Q: What does DFT-r2SCAN give for a (100)-oriented surface of Ta3Cr3C (Fd-3m) (2 Cr termination above Ta)?
A: The electron work function is 4.34 eV.

Q: What does r²SCAN with HSE06 band edges give for Va_{Ag} in Ag2VO2(AsO4) (P-1) (Wyckoff position 2i (0.11, 0.39, 0.21), at the chemical potential limit that most favours the defect) (remark: further charges may be stable)?
A: The defect formation energy at the valence band maximum (q = 0) is 1.19 eV and the defect formation energy at the valence band maximum (q = -1) is 2.04 eV.

Task: estimate the DFT-r2SCAN result for a (001)-oriented surface of Hf4NiP (P4/mcc) (a half-occupied layer of NiP termination above 4 Hf).
Answer: isotropic surface stress f (tensile positive) 1.2 N/m

Q: What does DFT-r2SCAN give for a (110)-oriented surface of GdMn4Al8 (I4/mmm) (2 Al termination above 2 Al and GdMn2)?
A: The electron work function is 4.44 eV.

Task: estimate the r²SCAN with HSE06 band edges result for S_{C} in B4C (Cm) (2a site (0.2, 0, 0.99), most favorable growth conditions for the defect).
Answer: defect formation energy E^f for a mid-gap Fermi level 5.35 eV

Task: estimate the r²SCAN with HSE06 band edges result for Vac_{Se} in AgCu2PSe4 (I-42m) (in the growth limit that most favours this defect) (remark: further charges may be stable).
Answer: defect formation energy at the valence band maximum (q = 0) 1.24 eV

Q: What does DFT-r2SCAN give for a (001)-oriented surface of BaZnP2O7 (P-1) (BaO termination above 2 O, from the bulk band edges)?
A: The EA is 0.92 eV.

Q: What does DFT-r2SCAN give for a (110)-oriented surface of V5MoFe2 (I4/mmm) (V3Mo termination above V2Fe2)?
A: The electron work function is 4.69 eV.

Task: estimate the r²SCAN with HSE06 band edges result for Li_{Zn} in Mg2CdZnS4 (I-42m) (in the growth limit that most favours this defect).
Answer: defect formation energy E^f for a mid-gap Fermi level 0.30 eV

Q: What does DFT-r2SCAN give for a (0001)-oriented surface of IrF3 (R-3c) (a half-occupied layer of Ir termination above 3 F)?
A: The isotropic surface stress f (tensile positive) is 0.0 N/m.

Q: What does DFT-HSE06 give for F_{O} in RbAlSiO4 (Pna21) (at (0.01, 0.41, 0.52), Wyckoff 4a)?
A: The (+/-) level relative to the valence band maximum is 5.17 eV and the (+/-) level's depth below the conduction band minimum is 1.08 eV.

Task: estimate the r²SCAN+rVV10 result for a (101)-oriented surface of U(P2S6)2 (I41/a) (2 S termination above S and P, from the bulk band edges).
Answer: valence band maximum below the vacuum level 6.30 eV

Task: estimate the DFT-HSE06 result for the O_{P}–Cd_{Ga} pair in zinc blende GaP (F-43m).
Answer: pairing energy for (Cd_{Ga}–O_{P})[0] from Cd_{Ga}[-] + O_{P}[+] (positive if bound) 1.13 eV and pairing energy for (Cd_{Ga}–O_{P})[2-] from Cd_{Ga}[-] + O_{P}[-] (positive if bound) 0.22 eV

Q: What does r²SCAN+rVV10 with HSE06 band edges give for Cu_{i} in Te (R-3) (in the growth limit that most favours this defect) (remark: further charges may be stable)?
A: The defect formation energy E^f for a mid-gap Fermi level is 0.66 eV.

Task: estimate the r²SCAN with HSE06 band edges result for La_{Sr} in ordered Ba0.8Sr0.2O (I4/m) (in the growth limit that most favours this defect).
Answer: defect formation energy E^f for a mid-gap Fermi level -1.81 eV

Task: estimate the r²SCAN+U result for a (101)-oriented surface of FeIn3Ti2O10 (P21) (O termination above 2 O).
Answer: Δz of surface O (positive away from the slab center) 0.03 Å

Task: estimate the DFT-r2SCAN result for a (131)-oriented surface of YNiGe2 (Cmcm) (Ni termination above Ge).
Answer: γ_surf 1.07 J m-2

Q: What does DFT-r2SCAN give for Au on Si's site next to interstitial C in diamond cubic Si (Fd-3m) (remark: Au_Si–C_i(-1) can rearrange into a lower defect; Au_Si–C_i can rearrange into a lower defect)?
A: The acceptor ionization energy (0/-) is 0.44 eV and the (-/2-) level relative to the valence band maximum is 0.80 eV.

Q: What does DFT-HSE06 give for S on O's site in B-type Sc2O3 (C2/m) (site 2a at 0 0 0) (remark: further charges may be stable)?
A: The (4+/2+) level relative to the valence band maximum is 0.79 eV, the (4+/2+) level's depth below the conduction band minimum is 4.43 eV, the (2+/0) level relative to the valence band maximum is 1.36 eV and the (2+/0) level's depth below the conduction band minimum is 3.87 eV.

Task: estimate the r²SCAN+rVV10 with HSE06 band edges result for Mo_{V} in αII-VO(PO4) (remark: further charges may be stable).
Answer: zero-phonon energy for hole capture at a centre of charge 0 2.14 eV, reorganization energy for hole capture by the q = 0 defect 0.66 eV, average vibrational quantum for hole capture by a center of charge 0 111 meV, lower bound on the electron–phonon coupling strength (Huang–Rhys S) for hole capture at defect charge 0 5.9, classical hole capture barrier (q = 0) 0.82 eV and peak photon energy emitted if hole capture by the 0 charge state is radiative 1.47 eV

Q: What does r²SCAN+rVV10 with HSE06 band edges give for S_{i} in MgHg2S3 (Cmc21) (in the growth limit that most favours this defect) (remark: further charges may be stable)?
A: The defect formation energy E^f for a mid-gap Fermi level is 1.08 eV.

Measurements on Cu2GeSe3 (Cc) find a volume of 21.48 Å³/atom (293 K, diffraction).
Q: What does DFT-r2SCAN give for Cu2GeSe3 (Cc)?
A: The cell volume per atom is 21.6 Å3/atom.

Task: estimate the DFT-r2SCAN result for the Sr_{Hf}–F_{O} pair in HfO2 (Pca21) (remark: the host may rearrange around F_O–Sr_Hf(+2); the host may rearrange around Sr_Hf(+1)).
Answer: pairing energy for (F_{O}–Sr_{Hf})[2+] from F_{O}[+] + Sr_{Hf}[+] (positive if bound) 0.33 eV

Task: estimate the DFT-HSE06 result for N_{O} in Bi6ZnO7(PO4)2 (C2) (Wyck. 4c, x/a = 0.18, y/b = 0.69, z/c = 0.85).
Answer: (+/0) level relative to the valence band maximum 0.28 eV, donor ionization energy (+/0) 3.78 eV, acceptor ionization energy (0/-) 1.29 eV and (0/-) level's depth below the conduction band minimum 2.77 eV

Q: What does DFT-r2SCAN give for a neutral Sr vacancy in BaSr3O4 (Cmmm) (site 4f at 0.25 0.25 0.5, Sr-rich)?
A: The unrelaxed E_form is 9.37 eV.

Q: What does DFT-HSE06 give for the Zn_{Ga}–Be_{Ga} pair in β-Ga2O3 (C2/m) (remark: shallow levels aren't counted)?
A: The lowest stable charge state is -2 e.

Task: estimate the r²SCAN+rVV10 with HSE06 band edges result for As on Ga's site in InGa3As4 (P-43m).
Answer: (2+/+) level relative to the valence band maximum 0.29 eV, (2+/+) level's depth below the conduction band minimum 0.71 eV, (+/0) level relative to the valence band maximum 0.67 eV and donor ionization energy (+/0) 0.33 eV

Task: estimate the r²SCAN+rVV10 with HSE06 band edges result for P_{S} in Rb2Pt3S4 (Fmmm).
Answer: PL FWHM (300 K, electron capture, initial charge 0) 0.31 eV

Task: estimate the DFT-r2SCAN result for the (100) surface of TiTaMoGa (P4mm) (ending in half a plane of MoGa over TiTa).
Answer: Δz of surface Mo (positive away from the slab center) -0.22 Å and Δz of surface Ga (positive away from the slab center) -0.18 Å

Task: estimate the DFT-HSE06 result for interstitial H in BaZn(BO3)F (P-6).
Answer: (+/-) level relative to the valence band maximum 3.35 eV and (+/-) level's depth below the conduction band minimum 2.12 eV

Task: estimate the DFT-r2SCAN result for the (010) surface of NaPr2OsO6 (P21/c) (ending in O over O) (remark: 4f levels left out).
Answer: occupied surface-state level above the bulk VBM 0.57 eV and isotropic surface stress f (tensile positive) -0.3 N/m

Task: estimate the DFT-HSE06 result for the (100) surface of CsVO2(SeO3) (P21) (ending in O over O and Se, from the bulk band edges).
Answer: valence band maximum below the vacuum level 7.57 eV